DFT results

With r²SCAN, we obtain for Ge₇C in C2/m a density of states within about 0.4 eV of the Fermi level of 0.079 states/eV per atom.
With PBE+D3, we obtain for Bi6TeSe5 in P3m1 (+2% biaxial strain in the (0001) plane) a calculated band gap of 0.00 eV.
With DFT-LDA, we obtain for PtCuAl2 in P2/m (+3% biaxial strain in the (001) plane) a volume of 14.1 Å³/atom.
Calculations on TlAlSSe in R3m (+1.5% biaxial strain in the (0001) plane) with optB88-vdW yield a lowest optical phonon at the zone centre (negative if imaginary) of 46.29 cm⁻¹.
With GGA-PBE, we obtain for Pb₂SnTiO₆ (lead tin titanium oxide) in I4/m (+2% biaxial strain in the (100) plane, other dimensions held) a calculated smallest direct gap of 2.038 eV.
Calculations on a two-dimensional crystal of zirconium disulfide (-1% biaxial strain in its plane) with GGA-PBE yield an electron affinity of 5.32 eV.
Calculations on RuCo₂Ni₂Si₁₀ (ruthenium cobalt nickel silicide) in R3m (at 3 GPa) with GGA-PBEsol yield a density of states within about 0.4 eV of the Fermi level of 0.278 states/eV per atom.
Calculations on L12 Pt3Zn in Pm-3m with DFT-LDA yield a volume of 14.3 Å³/atom. In the lab, it shows a volume of 14.75 Å³/atom (diffraction).
With WC, we obtain for cubic SrSnO3 in Pm-3m a shear modulus (Hill average) of 93.70 GPa, a Young's modulus (Hill average) of 234.3 GPa, an elastic constant C11 of 307.8 GPa, an elastic constant C12 of 80.52 GPa and an elastic constant C44 of 82.34 GPa.
Calculations on In₂CS in R3m with GGA-PBEsol yield a formation energy of 0.25 eV/atom.
With HSE06+D3(BJ)-ATM, we obtain for MgP₂TiTe₆ in C2 (remark: not the ground state) a largest spin moment on one atom of 1.281 μB.
Calculations on PbHfO₂S in P4/mmm (at 10 GPa) with PET-OMAD-S (machine-learned potential) yield a volume of 15.9 Å³/atom.
With SevenNet-l3i5 (machine-learned potential), we obtain for NaBaZrTaO6 in F-43m a lowest optical phonon at the zone centre (negative if imaginary) of -27.04 cm⁻¹.
With GGA-PBE, we obtain for intermetallic Au₄AgPdSn₆ in P3m1 a density of states within about 0.4 eV of the Fermi level of 0.365 states/eV per atom.
Calculations on SnPbCd2Zn4Te8 in Pm (+2.4% biaxial strain in the (010) plane, other dimensions held) with revPBE yield a calculated band gap of 1.00 eV.
With CHGNet 0.3.0 (machine-learned potential), we obtain for In₂TeS in Ama2 a volume of 33.6 Å³/atom.